compound & symmetry & system & functional & cell volume per atom [Å³/atom] & measured \\
\hline
ordered In$_{0.25}$Al$_{0.75}$P$_{0.25}$As$_{0.75}$ & Pmm2, No. 25 & - & GFN1-xTB (tight binding) & 22.8 & - \\
GaAl2BN4 & P2/m & - & r2SCAN meta-GGA & 8.2 & - \\
ordered Ba$_{0.5}$Sr$_{0.5}$ZnSn & P$\bar{3}$m1, No. 164 & -2.4% isotropic strain within the (0001) plane & MACE-MPA-0 (machine-learned potential) & 29.6 & - \\
tetragonal diruthenium trisilicide & - & - & PET-OMat-S (machine-learned potential) & 14.0 & volume = 13.47 Å³/atom (diffraction) \\
Pd-Au-Sn compound PdAu$_3$Sn$_6$ & P3m1, No. 156 & - & MACE-MPA-0 (machine-learned potential) & 24.5 & - \\
Ba2Zn2Sn & C2/c & - & HSE06 hybrid DFT & 31.2 & - \\
CdHg2Zn2S5 & R3m & - & r2SCAN meta-GGA & 23.2 & - \\
La2ZnPtO6 & R-3 & - & DFT (PBEsol) & 12.3 & - \\
MgAgZn$_2$Te$_4$ (magnesium silver zinc telluride) & Ama2, No. 40 & - & r2SCAN meta-GGA & 30.5 & - \\
C$_{14}$H$_{16}$Cl$_2$N$_2$O$_6$ & P$\bar{1}$, No. 2 & pressure: 4 GPa & r²SCAN+D3(BJ)-ATM & 8.0 & C14H16Cl2N2O6 (P-1) at ambient pressure: volume = 9.91 Å³/atom (180 K, diffraction) \\
Ga2 Se2 Te1 & I4$_1$md, No. 109 & +0.75% isotropic strain within the (001) plane & DFT (PBEsol) & 28.5 & unstrained Ga2 Se2 Te1 (I41md): volume = 28.26 Å³/atom (diffraction) \\
Ba-Mg-Al compound BaMgAl$_3$ & I$\bar{4}$m2, No. 119 & - & HISS & 25.0 & - \\
S1 Se3 Si1 Sn2 & Cm, No. 8 & Cm ordered phase, 33% dissimilar pairs & r2SCAN meta-GGA & 30.2 & - \\
Mg-Pt-Au compound Mg$_2$Pt$_9$Au & P4/mmm, No. 123 & - & PET-OMat-S (machine-learned potential) & 15.7 & - \\
Ba-Sr-Ag-Bi compound BaSrAgBi & F$\bar{4}$3m, No. 216 & -2% isotropic strain within the (111) plane & LAK & 36.5 & - \\
Y2IrPd3 & R-3m & at 4 GPa & HISS & 17.9 & - \\
Ti$_3$MoC$_4$ (titanium molybdenum carbide) & I4/mmm, No. 139 & - & r2SCAN meta-GGA & 10.1 & - \\
Cd2ZnS2Se & P3m1 & - & DFT-LDA & 23.4 & - \\
Ti & R-3m & -0.8% uniaxial strain along [1-100] & r2SCAN meta-GGA & 17.3 & unstrained Ti (P63/mmc): volume = 17.66 Å³/atom (diffraction) \\
Ge2Sn2S3Te & Cm & - & DFT (PBEsol) & 23.4 & - \\
MgHf$_3$N$_4$ (magnesium hafnium nitride) & I4/mmm, No. 139 & - & PET-MAD-S 1.6 (machine-learned potential) & 11.3 & - \\
In4AlP4Sb & Imm2 & +1.5% biaxial strain in the (001) plane & r2SCAN meta-GGA & 26.6 & - \\
Y-Pd-Al compound YPd$_5$Al$_2$ & I4/mmm, No. 139 & pressure: 20 GPa & PET-OMat-S (machine-learned potential) & 14.3 & - \\
ordered In$_{0.8}$Al$_{0.2}$Sb$_{0.4}$As$_{0.6}$ & R3m, No. 160 & - & MACE-MPA-0 (machine-learned potential) & 31.0 & - \\